Computed values

When TaNi₂ [I4/mmm, tetragonal] is calculated with GGA-PBE (remark: without LO-TO splitting), the highest-frequency Γ mode without LO–TO splitting is 249 cm-1.

When WSiC2 [P3m1] is calculated with r²SCAN (remark: without LO-TO splitting), the highest-frequency Γ mode without LO–TO splitting is 783 cm-1.

We ran GGA-PBEsol on GaScN₂ [P3m1, trigonal] (remark: without LO-TO splitting) and found that its highest-frequency Γ mode without LO–TO splitting is 618 cm-1.

We ran GGA-PBEsol on calcite calcium carbonate [R3̄c, rhombohedral] (ε_[0001] = +3%, uniaxial) (remark: without LO-TO splitting) and found that its highest-frequency Γ mode without LO–TO splitting is 1427 cm-1. Measurements on CaCO3 (calcite, R-3c) find a highest zone-centre phonon of 1440 cm⁻¹ (powder, film, micro-Raman).

When Re3Os [Pm-3n] is calculated with GGA-PBEsol (remark: without LO-TO splitting), the highest-frequency Γ mode without LO–TO splitting is 259 cm-1.

We ran GGA-PBEsol on hcp lutecium (+3% equibiaxial strain in (0001), other strain components zero) (remark: without LO-TO splitting) and found that its highest-frequency Γ mode without LO–TO splitting is 124 cm-1.

We ran EAM (force field) on Zr2Ag [I4/mmm] (-0.75% biaxial strain in the (001) plane) (remark: doubtful: it relaxed to a cell whose proportions differ from the given one's by over 8%; without LO-TO splitting) and found that its highest-frequency Γ mode without LO–TO splitting is 180 cm-1.

When MgCu2-type SrAl2 [Fd-3m] is calculated with PET-OMAD-S (machine-learned potential) (remark: without LO-TO splitting), the highest-frequency Γ mode without LO–TO splitting is 286 cm-1.